* Au1 Br6 Os1 in C2/m: HSE06 theoretical band gap 1.3 eV
* Ca2 Ga2 La1 Ni4 in C2/m: r²SCAN theoretical band gap 0.0 eV
* Ba2PaSb3 in C2/m: r2SCAN+rVV10 theoretical band gap 0.8 eV
* Al1 Fe4 Zn1 in Cmcm: r²SCAN theoretical band gap 0.0 eV
* Ga1 K1 Se3 in P1: HSE06 theoretical band gap 2.7 eV
* Br3 F1 Pu1 in P1: HSE06 theoretical band gap 1.6 eV
* C₈H₇ClN₂ in C2/c: HSE06 theoretical band gap 4.3 eV
* KTaSiS5 in P-1: HSE06 theoretical band gap 1.6 eV
* 10H-ZnS in P6₃mc: GW (G0W0 from r2SCAN) theoretical band gap 3.7 eV [lab value: ZnS (F-43m): band gap 3.7 eV (295 K, optical transmission)]
* C₁₈H₉BO₃ in C2/c: HSE06 theoretical band gap 3.5 eV
* Ba1 O5 Sr2 Zr1 in Immm: HSE06 theoretical band gap 4.6 eV
* Br1 Pa2 Se4 in Ima2: HSE06 theoretical band gap 1.2 eV
* Cu3 S4 Ti1 in I4̄2m: HSE06 theoretical band gap 0.0 eV
* Bi1 P14 Zn1 in Pnma: HSE06 theoretical band gap 0.0 eV
* Li2AuNpO6 in C2/m: HSE06 theoretical band gap 2.0 eV
* ordered Ba₀.₇₅Sr₀.₂₅Cl₂ in I4/mmm: HSE06 theoretical band gap 6.6 eV
* At2 Hg3 Sb2 in P1̄: r2SCAN+rVV10 theoretical band gap 0.3 eV
* NaBa2OsO6 in Fm-3m: HSE06 theoretical band gap 1.1 eV
* Ga1 La1 O1 Se2 in Pca2₁: HSE06 theoretical band gap 2.6 eV
* Y3CoGe2 in Pnma: HSE06 theoretical band gap 0.0 eV
* Ga3 N3 Sc4 Y2 in C2/c: r²SCAN theoretical band gap 0.0 eV
* La1 Mg1 Rb1 Se3 in Cmcm: HSE06 theoretical band gap 3.4 eV
* Cu1 In1 S2 in Pnma: HSE06 theoretical band gap 1.3 eV [lab value: Cu1 In1 S2 (chalcopyrite, I-42d): band gap 1.43 eV]
* As1 Cs1 Se4 Sr1 in P2₁/m: HSE06 theoretical band gap 2.1 eV
* Ca1 Mg6 Mn1 O8 in P4/mmm: HSE06 theoretical band gap 3.1 eV
* Bi1 Ca2 N1 Sr1 in P4/mmm: HSE06 theoretical band gap 0.8 eV
* Be1 Na2 S2 in Ibam: HSE06 theoretical band gap 4.6 eV
* Cs2 F12 Mg1 Pd3 in R3̄m: HSE06 theoretical band gap 0.0 eV
* Ac1 Br1 Pd1 in P3̄m1: HSE06 theoretical band gap 0.7 eV
* Al1 Mg1 Si1 in P4/nmm: r²SCAN theoretical band gap 0.0 eV
* V2O5 in Pbam: HSE06 theoretical band gap 2.6 eV [lab value: V2O5 (Pmmn): band gap 2.17 eV (n-type, bulk oxide)]
* MnP3O9 in P-1: r2SCAN+U theoretical band gap 1.9 eV